First-principles data

## Tl$_2$SnS$_3$ in C2/m, monoclinic
OFR2 results
V/N: 27.1 Å^3/atom
measured: volume = 27.15 Å³/atom (diffraction)

## 1T-VSe$_2$
BLYP results
remark: it relaxed far from the starting structure; the same as without the splitting, since it is a metal in BLYP
highest zone-centre mode frequency (LO/TO splitting included): 281 cm⁻¹

## brannerite-type MgV2O6 in C2/m
PBEsol results
cell length a: 9.277 angstrom
lattice parameter b: 3.461 angstrom
lattice parameter c: 6.706 angstrom
unit-cell angle β: 112.92 °
measured: a = 9.28, b = 3.501, c = 6.731 Å (powder, X-ray diffraction, on the paper's own axes)

## rutile-type RuO$_2$
HSE06+D3 results
theoretical minimum direct band gap: 0.59 eV

## chalcopyrite CuGaS$_2$ in I-42d, tetragonal
AM05 results
cell length a: 5.292 angstrom
lattice parameter c: 10.504 angstrom
measured: a = 5.34 Å (chalcopyrite, X-ray diffraction)

## MnSiO$_3$ in P2$_1$/c, monoclinic
r2SCAN0 results
spin moment per Mn atom: 4.26 μ_B

## fcc Ir in Fm-3m, cubic
HSE06 results
aggregate shear modulus: 263 GPa
E (polycrystalline average): 646 GPa
polycrystalline Poisson's ratio ν: 0.230
second-order elastic constant C$_{11}$: 678 GPa
second-order elastic constant C$_{12}$: 260 GPa
second-order elastic constant C$_{13}$: 260 GPa
measured: shear modulus = 209.7 GPa, Young's modulus = 538 GPa (293 K), Poisson's ratio = 0.26, C11 = 580 GPa (single crystal, 300 K), C12 = 242 GPa (fcc, 298 K)

## elpasolite Cs$_2$AgBiBr$_6$
revPBE+D3 results
V/N: 36.7 Å^3/atom

## L12 Fe3Pt in Pm-3m
rev-vdW-DF2 results
magnetization M: 2.10 μB/atom
measured: saturation moment per atom = 2.15 μB

## β-NbPt$_3$
r2SCAN+D3 results
E$_{form}$: -0.73 eV/atom

## triclinic CuWO$_4$
vdW-DF2 results
theoretical minimum direct band gap: 0.78 eV

## HgF in I4/mmm, tetragonal, after r2SCAN+rVV10 structural relaxation
AFQMC results
energy required to separate the solid into free neutral atoms: 2.00 eV/atom

## 1T-SnS$_2$
vdW-DF2, under hydrostatic pressure results
bulk elastic modulus: 22 GPa
measured: bulk modulus = 27.9 GPa

## epsilon-FeSi in P2$_1$3, cubic
LAK results
remark: without LO-TO splitting
top zone-centre optical mode: 437 cm⁻¹
measured: highest zone-centre phonon = 466 cm⁻¹ (cubic, single crystal, 20 K, infrared reflectivity with Kramers-Kronig analysis)

## orthorhombic Ba$_2$YCu$_3$O$_7$
r2SCAN results
energy required to separate the solid into free neutral atoms: 5.10 eV/atom

## Nb$_3$Br$_8$ in R-3m, rhombohedral
r2SCAN0 results
theoretical minimum direct band gap: 2.21 eV
measured: optical gap = 0.37 eV (layer-dimerized low-temperature phase, single crystal, FTIR transmission spectroscopy)

## Ba$_5$(BO$_3$)$_3$F in Pnma, orthorhombic
PBE results
cell length a: 7.725 angstrom
lattice parameter b: 15.031 angstrom
lattice parameter c: 10.348 angstrom
measured: a = 7.608, b = 14.83, c = 10.287 Å (orthorhombic, Sr5(BO3)3F type, Pnma setting, X-ray diffraction, on the paper's own axes)

## fluorite CdF$_2$ in Fm-3m, cubic
optB86b-vdW results
Γ-point TO mode frequency: 215 cm⁻¹
measured: zone-centre TO phonon = 202 cm⁻¹ (fluorite, infrared-active F1u mode)

## ScF$_3$ in Pm-3m, cubic
LDA results
remark: of the electrons alone, at long wavelengths
optical refractive index: 1.51
optical anisotropy Δn: 0.000
measured: refractive index = 1.401 (at 589 nm, only one index listed)

## Sr$_2$CdGe$_2$OS$_6$ in P-42$_1$m, tetragonal
PBE0 results
V/N: 24.4 Å^3/atom

## antiferroelectric orthorhombic PbHfO$_3$
rev-vdW-DF2 results
bulk elastic modulus: 134 GPa
measured: bulk modulus = 142 GPa (orthorhombic perovskite)

## Re$_4$Si$_7$ in Cm, monoclinic
vdW-DF3-opt2 results
V/N: 13.8 Å^3/atom

## CsInTe2 in C2/c
rVV10 results
remark: it relaxed far from the starting structure
E$_{form}$: -0.73 eV/atom

## Be$_4$B in P4/nmm, tetragonal
r2SCAN results
cell length a: 3.349 angstrom
lattice parameter c: 6.998 angstrom
measured: a = 3.369, c = 7.05 Å (diffraction)